Hf7TeO16 (space group P21) by r2SCAN => shear modulus 93 GPa, Young's modulus 241 GPa
(0 1 0)-oriented YCu6Ga6 surface (space group Immm) by r2SCAN => adsorption energy of whole NH3 in r2SCAN -1.13 eV
Ca26RuC27Se9 (space group P3m1) by HSE06 => volume 18.8 Å³/atom
Ti2O3F2 (space group Cmmm) by r2SCAN => density 3.39 g/cm³, energy above competing phases 18 meV/atom, cohesive energy 6.25 eV/atom
(1 0 0)-oriented manganese aluminum surface (space group Pmma) by r2SCAN => work function 4.65 eV
Ti3PdSb7 (space group Pnma) by r2SCAN => density 7.67 g/cm³, energy above competing phases 38 meV/atom, cohesive energy 3.66 eV/atom, states at Fermi level 0.33 per eV per atom
(0001)-oriented CsNi4As2 surface (space group R-3m) by RPBE (remark: on (0001), next to As and Cs) => barrier to splitting gaseous H2 in RPBE 1.09 eV, transition-state energy for splitting H2 in RPBE 1.09 eV, energy of H2's fragments side by side in RPBE 1.03 eV
BiMgTaO6 (space group P42nm) by r²SCAN+rVV10 => bulk modulus 167 GPa
InSe2 (space group C2/m) by HSE06 => theoretical band gap 0.86 eV
Cs4Li3MgSbTe3 (space group C2/m) by HSE06+D3 => theoretical band gap 2.14 eV
(10-14)-oriented HfTaC2 surface (space group R-3m) by r2SCAN (remark: on (10−14), next to C, Hf and Ta) => barrier to splitting gaseous N2 in r2SCAN 2.54 eV, energy of N2's fragments side by side in r2SCAN 0.70 eV
RuSbS (space group P21/c) by HSE06 => theoretical least direct gap 1.72 eV, theoretical band gap with spin-orbit coupling 1.49 eV
NbPt (space group Pmmn) by r2SCAN => theoretical band gap 0.00 eV; vs expt.: NbPt (phase not stated): band gap = 0 eV (a metal, no gap)
Cu16In8Al7TcS32 (space group P-4) by r²SCANh => theoretical band gap 1.54 eV
ScNb3S6 (space group P6322) by r2SCAN => density 4.52 g/cm³, energy above competing phases -50 meV/atom, cohesive energy 5.71 eV/atom
Zn2SiS4 (space group I-4) by r²SCAN+U, scaled to measurement => energy of Mn²⁺'s emission from r2SCAN+U 2.20 eV
W4Al (space group I4/m) by revTPSS => formation energy 0.01 eV/atom
neodymium hexaboride (space group Pm-3m) by r2SCAN => formation energy -0.54 eV/atom; vs expt.: formation enthalpy = -327 kJ/mol, or -0.484 eV per atom (at 298 K)
Ca2MgMoO6 (space group P21/c) by r2SCAN => shear modulus 86 GPa, Young's modulus 215 GPa
Bi10Ge4O23 (space group P1) by r2SCAN => volume 15.4 Å³/atom
(0 0 1)-oriented CuZr2N2S2 surface (space group P2/m) by PBEsol => work function 5.94 eV
KCuHfS3 (space group Cmcm) by HSE06 => formation energy -1.43 eV/atom
(2 2 -1)-oriented LuThSi2 surface (space group C2/c) by r2SCAN => surface energy 1.11 J/m2
NiPt (space group P-3m1) by r2SCAN (remark: the magnetic order is undecided) => largest atomic moment 0.99 μB, magnetisation 0.00 T, size of the spin polarisation at Fermi level 0.00 %, lead of parallel spins over the best other order -1 meV per magnetic atom; vs expt.: Ni0.5Pt0.5 (alloy, Fm-3m): ordered moment = 0.28 μB (for Ni, magnetic diffuse neutron scattering); NiPt (disordered, Fm-3m): saturation moment per atom = 0.25 μB (disordered, vibrating sample magnetometer)
AcZr35 (space group P-6m2) by r2SCAN => net magnetic moment 0.00 μB/atom
(0 0 1)-oriented NaLi5MgTe4 surface (space group P21/m) by HSE06, as a correction to r²SCAN+rVV10 => ionisation energy by HSE06 4.55 eV, electron affinity by HSE06 1.38 eV
Zn2ScTi2TaO10 (space group Pbcm) by r2SCAN => bulk modulus 177 GPa
(3 1 -1)-oriented Y2Sc3O7 surface (space group C2/m) by r2SCAN => work function 2.21 eV
Cs5Y6CuSe12 (space group P321) by r²SCAN+rVV10 => volume 31.8 Å³/atom
BaSrTi2Si2O10 (space group Pc) by r2SCAN => theoretical band gap 3.31 eV
BaLu2Sn2Se (space group Pmmn), (001) surface by r²SCAN+rVV10 => work function 1.46 eV
BeMo2O4 (space group Pnma) by r²SCAN+U (remark: the magnetic order is undecided) => net magnetic moment 0.00 μB/atom